Q: What does PET-OMat-S (machine-learned potential) give for hexagonal NiPu₂ [P-62m, no. 189] (remark: not the ground state; without LO-TO splitting)?
A: The top optical phonon is 160 cm⁻¹.

Task: estimate the r²SCAN result for cubic Sc₄NO₃ [Pm-3m, no. 221].
Answer: Poisson's ratio (Hill average) 0.225, longitudinal speed of sound in a polycrystal 9.131 km/s, transverse speed of sound in a polycrystal 5.442 km/s and elastic Debye temperature 805.3 K

Q: What does GGA-PBEsol give for rhombohedral ordered Hf₀.₇₅Ti₀.₂₅O₂ [R-3m, no. 166] (external pressure of 15 GPa)?
A: The volume is 9.7 Å³ per atom.

Q: What does MACE-MPA-0 (machine-learned potential) give for hexagonal HfSi (hafnium monosilicide) [P6₃/mmc, no. 194]?
A: The energy of formation is -0.11 eV per atom.
Measurements on HfSi (Pnma) find a formation enthalpy of -34 kcal/mol (298 K, listed as formation energy).

Task: estimate the r2SCAN+D3(BJ) result for monoclinic PtSnVSe₆ [Cm, no. 8] (spins antiparallel between neighbouring (110) planes) (remark: doubtful: it includes the strain energy of another functional's geometry).
Answer: energy relative to the ferromagnetic start 38.05 meV per V atom

Task: estimate the SG4 result for trigonal BiInRbH [P3m1, no. 156].
Answer: shear modulus (Hill average) 11.03 GPa, Young's modulus (Hill average) 27.76 GPa, elastic constant C11 50.80 GPa, elastic constant C12 19.51 GPa, elastic constant C13 10.07 GPa and elastic constant C33 18.12 GPa

Task: estimate the r2SCAN+rVV10 result for trigonal TaHf₅SiC₃ [P3m1, no. 156].
Answer: density of states within about 0.2 eV of the Fermi level 0.424 states/eV per atom

Task: estimate the v2-sregTM result for Mn4NiGa5 [P4/mmm].
Answer: density of states within about 0.2 eV of the Fermi level 0.450 states/eV per atom, spin polarisation near the Fermi level -20.35 % and largest spin moment on one atom 2.670 μB

Task: estimate the optB88-vdW result for ZrSnSe2Te2 [P-3m1].
Answer: density of states within about 0.2 eV of the Fermi level 0.306 states/eV per atom

Task: estimate the HSE result for hexagonal uranium disilicide (+1% (10-10) biaxial strain).
Answer: net moment 0.66 μB per atom

Q: What does r2SCAN+rVV10 give for rock salt indium monophosphide?
A: The energy of formation is -0.11 eV per atom.
As measured, InP (F-43m) has a formation enthalpy of -75 kJ/mol (298 K, thermochemical tables).

Task: estimate the HSE result for fluorite-type gold dialuminide (+1% axial strain in the [110] direction).
Answer: density of states within about 0.2 eV of the Fermi level 0.258 states/eV per atom and mean Fermi velocity 12.78 10⁵ m/s

Task: estimate the r²SCAN result for rhombohedral AlHf₂N [R3m, no. 160].
Answer: density 10.61 g/cm³, mean distance to the nearest neighbour 2.404 Å, lattice constant a 3.164 Å, lattice constant c 21.56 Å and mean distance from the Al site to its 12 nearest neighbours 3.055 Å

Q: What does HSE06+D3 give for CO2 [Pbcn] (at 1 GPa)?
A: The volume is 13.9 Å³ per atom.
Measurements on CO2 (Pa-3) at ambient pressure find a volume of 14.82 Å³/atom (150 K, diffraction).

Q: What does HSE12 give for α-elemental nitrogen [Pa-3, no. 205] (external pressure of 2 GPa) (remark: doubtful: the result may owe much to the strain of another method's geometry)?
A: The calculated smallest direct gap is 9.844 eV.
In the lab, N2 (Pa-3) shows an optical gap of 8.5 eV (film, 6 K, VUV absorption).

Q: What does GGA-PBEsol give for Na3ClBr2 [P-3m1]?
A: The energy of formation is -1.73 eV per atom.

Task: estimate the GGA-PBEsol result for rhombohedral VGaCo₃Se₈ [R3m, no. 160].
Answer: density 6.433 g/cm³, mean distance to the nearest neighbour 2.355 Å, lattice constant a 7.102 Å, lattice constant c 16.47 Å and mean distance from the Co site to its 6 nearest neighbours 2.384 Å

Task: estimate the PET-OMAD-S (machine-learned potential) result for tetragonal BiCa₄S₂Cl [I4/mmm, no. 139] (remark: without LO-TO splitting).
Answer: top optical phonon 255 cm⁻¹

Q: What does r²SCAN give for cubic double perovskite lead scandium tantalum oxide?
A: The energy of formation is -2.61 eV per atom.

Q: What does HSE give for tetragonal CdMgLi₂P₂ [P-4m2, no. 115]?
A: The calculated smallest direct gap is 2.238 eV and the hole mass (harmonic mean over directions) is 0.315 m_e.

Q: What does r²SCAN give for hexagonal CaSb [P6₃/mmc, no. 194] (remark: doubtful: the k-mesh, or the interpolation on it, may be too coarse)?
A: The volume is 32.6 Å³ per atom.

Q: What does GGA-PBEsol give for hexagonal K₄Na₂SbBi [P-6m2, no. 187] (-2.4% axial strain in the [1-100] direction)?
A: The energy relative to the unstrained cell is 2.139 meV/atom and the uniaxial stress, positive in tension is -0.722 GPa.

Q: What does HSE06+D3(BJ) give for hexagonal MoWTa₂Se₈ [P-6m2, no. 187]?
A: The calculated band gap is 0.00 eV.

Task: estimate the PET-OMat-S (machine-learned potential) result for orthorhombic Ni₂CoRu [Imm2, no. 44].
Answer: bulk modulus 205 GPa